We ran GGA-PBE on cubic PtSi (space group #198) and found that its mean atomic volume is 15.2 Å³/atom. In the lab, PtSi (Pnma) shows a volume of 14.79 Å³/atom (diffraction).
We ran GGA-PBE on CoZnSn8 (space group C222) and found that its near-Fermi-level density of states (DOS, window half-width ≈ 0.2 eV) is 0.479 states/eV per atom.
We ran GGA-PBEsol on orthorhombic V2SnPbH2 (space group #25) and found that its heat of formation is 0.05 eV/atom.
When tetragonal Sn3CGe2 (space group #119) is calculated with PET-OMat-S (machine-learned potential), the heat of formation is 0.45 eV/atom.
When rhombohedral ordered Hf0.5Zr0.5C (space group #166) (-2% biaxial strain in the (0001) plane) is calculated with PET-MAD-S 1.6 (machine-learned potential) (remark: without LO-TO splitting), the highest-frequency Γ mode without LO–TO splitting is 690 cm-1.
We ran GGA-PBEsol on chalcopyrite MgSiN2 and found that its a-axis lattice constant is 4.610 Å, its c lattice constant is 7.989 Å, its ρ_calc is 3.145 g/cm³ and its mean nearest-neighbour distance is 1.840 Å. When MgSiN2 (Pna21) is measured, the density is 3140 kg/m³, or 3.14 g/cm³ (ceramic, 300 K).
When tetragonal W2N (space group #141) is calculated with GGA-PBE (remark: doubtful: it includes the strain energy of another functional's geometry), the heat of formation is -0.07 eV/atom. In experiments on W2N (Fm-3m), the formation enthalpy is -71.9 kJ/mol.
We ran GGA-PBE on tetragonal PbGeC2 (space group #115) (-2% uniaxial strain along [110]) (remark: doubtful: the gap is so narrow that the bands may be crossed or inverted) and found that its calculated direct band gap is 0.048 eV.
We ran PBE0 on trigonal ordered MoS0.5Se0.5Te (space group #156) (remark: doubtful) and found that its calculated band gap is 1.12 eV.
When CdZnSnO4 (space group Pmma) (+3% uniaxial strain along [001], other dimensions held) is calculated with GGA-PBEsol (remark: doubtful), the energy difference ΔE with respect to the unstrained lattice is 6.356 meV atom⁻¹.
When cubic Cs2TlBiCl6 (space group #225) is calculated with HSE06@PBE, the calculated band gap is 2.82 eV.
When Al2CTe (space group R3m) (-3% uniaxial strain along [1-100]) is calculated with SevenNet-l3i5 (machine-learned potential), the energy difference ΔE with respect to the unstrained lattice is 5.722 meV atom⁻¹ and the uniaxial stress (+ tensile, − compressive) is -3.238 GPa.
When tetragonal KMgSb (space group #129) is calculated with GGA-PBEsol, the compression modulus is 25 GPa.
We ran optB88-vdW on hexagonal Na3Bi (space group #194) (remark: without LO-TO splitting) and found that its highest-frequency Γ mode without LO–TO splitting is 183 cm-1.
We ran GGA-PBEsol on tetragonal ordered Ba0.5Sr0.5HfO3 (space group #123) (+1.6% biaxial strain in the (110) plane, other dimensions held) and found that its average electron effective mass is 0.47 m0.
When rhombohedral La2MnFeO6 (space group #148) (-1% uniaxial strain along [0001]) is calculated with GGA-PBEsol (remark: not the ground state), the calculated band gap is 0.00 eV.